Crystal & Symmetry & System & Method & Remark & Result & expt. \\
\hline
C$_{22}$H$_{25}$Br$_{2}$NO$_{2}$S$_{2}$Sn & P$\bar{1}$ & - & optB88-vdW & doubtful: it includes the strain energy of another functional's geometry & formation energy -0.11 eV per atom & - \\
ordered In$_{0.4}$Ga$_{0.6}$P$_{0.8}$Sb$_{0.2}$ & R3m & - & PET-MAD-S 1.6 (machine-learned potential) & - & bulk modulus 65 GPa & - \\
C$_{4}$Cl$_{3}$CoO$_{4}$Pb & R3 & - & HSE06+D3 & - & theoretical smallest direct gap 3.547 eV & - \\
COSe & R3m & +3% (10$\bar{1}$0) biaxial strain & rVV10 & - & lowest optical phonon at the zone centre (negative if imaginary) 83.58 cm⁻¹ & - \\
Cr$_{2}$MoCu$_{12}$ & I4/m & - & PBEsol+SOC & - & density of states within about 0.4 eV of the Fermi level 0.588 states/eV per atom; largest spin moment on one atom 3.075 μB; largest orbital moment on one atom, in size 0.032 μB & - \\
CsCl-type CoFe & - & - & SCAN & - & density of states within about 0.2 eV of the Fermi level 0.405 states/eV per atom; mean Fermi velocity 5.952 10⁵ m/s; spin polarisation near the Fermi level -35.67 %; largest spin moment on one atom 2.983 μB & ordered moment = 3.05 μB (ordered CsCl type, for Fe, approximate) \\
Ge2SeTe & Cm & - & LDA & - & formation energy -0.12 eV per atom & - \\
MoO$_{3}$ & P6/mmm & - & GGA-PBEsol & - & volume 10.5 Å³ per atom & MoO3 (Pnma): volume = 12.69 Å³/atom (diffraction) \\